Computed values

Crystal; Symmetry; System; Theory; Remark; Result; observed
Ru2MoCN2; P3m1; -; GGA-PBE; -; near-Fermi-level density of states (DOS, window half-width ≈ 0.2 eV) 0.371 states/eV per atom; -
ditungsten carbide (W₂C); P3̄1m, #162; biaxially strained by -0.75% in the (0001) plane; WC; -; near-Fermi-level density of states (DOS, window half-width ≈ 0.2 eV) 0.584 states/eV per atom; -
TaMoCo₂; Cmmm, #65; under +3.6% shear between [001] and [100]; revTPSS; doubtful: the k-mesh, or the interpolation on it, may be too coarse; "near-Fermi-level density of states (DOS, window half-width ≈ 0.2 eV) 0.902 states/eV per atom; mean Fermi velocity ⟨vF⟩ 4.051 10⁵ m/s"; -
CrNiAs; P6̄2m, #189; +1.5% axial strain along [112̄0] at fixed cross-section; LDA; -; "near-Fermi-level density of states (DOS, window half-width ≈ 0.2 eV) 0.964 states/eV per atom; spin polarization P close to the Fermi level -15.23 %; largest local magnetic moment (spin contribution) 1.339 μ_B; ΔE vs. the undeformed cell 2.488 meV/atom; σ (uniaxial, tension positive) 4.328 GPa"; unstrained CrNiAs (P-62m): ordered moment 1.25 μB (powder, for Cr, neutron diffraction)
Mo₂CB; R3̄m, #166; -; GGA-PBEsol; -; "near-Fermi-level density of states (DOS, window half-width ≈ 0.2 eV) 0.376 states/eV per atom; mean Fermi velocity ⟨vF⟩ 4.039 10⁵ m/s"; -
SnGe; P63/mmc; -; LDA; -; "near-Fermi-level density of states (DOS, window half-width ≈ 0.2 eV) 0.525 states/eV per atom; mean Fermi velocity ⟨vF⟩ 10.21 10⁵ m/s; G_VRH 18.94 GPa; Hill Young's modulus EH 51.42 GPa; energy relative to wurtzite 181.9 meV/atom; Poisson's ratio νH in the Hill approximation 0.357"; -
Ni₃Cu₃InBi; Pm, #6; -; GGA-PBE; -; near-Fermi-level density of states (DOS, window half-width ≈ 0.2 eV) 0.529 states/eV per atom; -
ZrWSi; P3m1; -; PW91; -; "near-Fermi-level density of states (DOS, window half-width ≈ 0.2 eV) 0.555 states/eV per atom; mean Fermi velocity ⟨vF⟩ 3.847 10⁵ m/s"; -
MnFeRuNi5; Pmm2; -; BLYP; -; "near-Fermi-level density of states (DOS, window half-width ≈ 0.2 eV) 1.077 states/eV per atom; spin polarization P close to the Fermi level -3.62 %; largest local magnetic moment (spin contribution) 2.775 μ_B"; -
tungsten trisulfide (WS₃); Imma, #74; biaxially strained by +2% in the (010) plane; GGA-PBEsol; -; "near-Fermi-level density of states (DOS, window half-width ≈ 0.2 eV) 0.587 states/eV per atom; ΔE vs. the undeformed cell 8.208 meV/atom; mean in-plane stress (negative in compression) 3.665 GPa"; -
ScB3N4; P-6m2; -; r2SCAN+rVV10; -; near-Fermi-level density of states (DOS, window half-width ≈ 0.2 eV) 0.245 states/eV per atom; -
LaIr₃Si₂; P6/mmm, #191; -3% (0001) biaxial strain, out-of-plane dimension fixed; GGA-PBE; doubtful; near-Fermi-level density of states (DOS, window half-width ≈ 0.2 eV) 0.333 states/eV per atom; -
MoPdGe; P6̄2m, #189; -; RPBE; -; near-Fermi-level density of states (DOS, window half-width ≈ 0.2 eV) 0.870 states/eV per atom; -
MoReTe4; P-6m2; -; r2SCAN+rVV10; -; "near-Fermi-level density of states (DOS, window half-width ≈ 0.2 eV) 0.320 states/eV per atom; spin polarization P close to the Fermi level 77.65 %; largest local magnetic moment (spin contribution) 1.013 μ_B"; -
niobium carbide (NbC); P6₃/mmc, #194; -; r²SCAN; -; "near-Fermi-level density of states (DOS, window half-width ≈ 0.2 eV) 0.436 states/eV per atom; mean Fermi velocity ⟨vF⟩ 4.477 10⁵ m/s"; -
face-centered cubic copper; -; -; GGA-PBE; -; "near-Fermi-level density of states (DOS, window half-width ≈ 0.2 eV) 0.307 states/eV per atom; mean Fermi velocity ⟨vF⟩ 10.79 10⁵ m/s; G_VRH 52.60 GPa; Hill Young's modulus EH 140.8 GPa; stiffness matrix element C11 181.1 GPa; stiffness matrix element C12 126.6 GPa"; shear modulus 47 GPa (298 K), Young's modulus 130 GPa (soft), C11 168.3 GPa (fcc), C12 121.4 GPa (fcc)
PbCaNb₂O₆; P4/mmm, #123; -; GGA-PBEsol; -; near-Fermi-level density of states (DOS, window half-width ≈ 0.2 eV) 0.330 states/eV per atom; -
Pt₂TlZn; P4/mmm, #123; lattice parameters set to Pt₂CdZn values; GGA-PBEsol; -; "near-Fermi-level density of states (DOS, window half-width ≈ 0.2 eV) 0.379 states/eV per atom; mean Fermi velocity ⟨vF⟩ 6.072 10⁵ m/s"; -
PbSi₂CGe₂; P3m1, #156; -; GGA-PBEsol; doubtful: the cells may differ in a second way, such as a distortion that only some of them made, so their differences needn't come from the stated change; near-Fermi-level density of states (DOS, window half-width ≈ 0.2 eV) 0.325 states/eV per atom; -
Ba₂ZrRuO₆; Fm3̄m, #225; under 1.5 GPa pressure; GGA-PBE; -; "near-Fermi-level density of states (DOS, window half-width ≈ 0.2 eV) 0.246 states/eV per atom; largest local magnetic moment (spin contribution) 1.313 μ_B"; -
Ti₂PtSe₂Te₄; P3m1, #156; -; optB88-vdW; -; near-Fermi-level density of states (DOS, window half-width ≈ 0.2 eV) 0.455 states/eV per atom; -
MnFePt₂; P2/m, #10; lattice parameters set to MnFeCo₂ values; GGA-PBEsol; -; "near-Fermi-level density of states (DOS, window half-width ≈ 0.2 eV) 0.969 states/eV per atom; spin polarization P close to the Fermi level -7.24 %; largest local magnetic moment (spin contribution) 2.324 μ_B"; -
Ti₂TaPd₃Ge₃; Amm2, #38; biaxially strained by +3% in the (100) plane; LAK; -; "near-Fermi-level density of states (DOS, window half-width ≈ 0.2 eV) 0.548 states/eV per atom; ΔE vs. the undeformed cell 17.04 meV/atom; mean in-plane stress (negative in compression) 4.958 GPa"; -
LaPt2Si2; P4/nmm; +2.4% shear strain between [001] and [110]; GGA-PBE; -; "near-Fermi-level density of states (DOS, window half-width ≈ 0.2 eV) 0.523 states/eV per atom; ΔE vs. the undeformed cell 2.257 meV/atom; τ_shear 1.691 GPa"; -
silver subfluoride (Ag₂F); P3̄m1, #164; -; GGA-PBE; -; near-Fermi-level density of states (DOS, window half-width ≈ 0.2 eV) 0.128 states/eV per atom; -
TeMoO₆; P4/mmm, #123; under 3 GPa pressure; MS2; doubtful: the average over energy may be far from the value at the Fermi level itself, and can even change the other way; near-Fermi-level density of states (DOS, window half-width ≈ 0.2 eV) 0.054 states/eV per atom; -
NbNiSi; F4̄3m, #216; under 4.5 GPa pressure; revTPSS; -; "near-Fermi-level density of states (DOS, window half-width ≈ 0.2 eV) 0.850 states/eV per atom; mean Fermi velocity ⟨vF⟩ 3.355 10⁵ m/s"; -
InBe₄Au₃; R3, #146; -; GGA-PBE; -; near-Fermi-level density of states (DOS, window half-width ≈ 0.2 eV) 0.233 states/eV per atom; -
alpha-Bi2Pd; C2/m; started as C2/m; GGA-PBE; -; near-Fermi-level density of states (DOS, window half-width ≈ 0.2 eV) 0.358 states/eV per atom; -
InFeO₃; P6₃/mmc, #194; under +1.8% shear between [0001] and [112̄0]; SCAN; -; "near-Fermi-level density of states (DOS, window half-width ≈ 0.2 eV) 0.259 states/eV per atom; spin polarization P close to the Fermi level 40.72 %; largest local magnetic moment (spin contribution) 4.023 μ_B"; -
MnFeCo₃Ni₃; P4mm, #99; -; GGA-PBEsol; -; "near-Fermi-level density of states (DOS, window half-width ≈ 0.2 eV) 1.083 states/eV per atom; spin polarization P close to the Fermi level -21.75 %; largest local magnetic moment (spin contribution) 2.923 μ_B"; -
Zr₃TiN₄; P4/mmm, #123; biaxially strained by +0.75% in the (001) plane; LAK; -; near-Fermi-level density of states (DOS, window half-width ≈ 0.2 eV) 0.373 states/eV per atom; -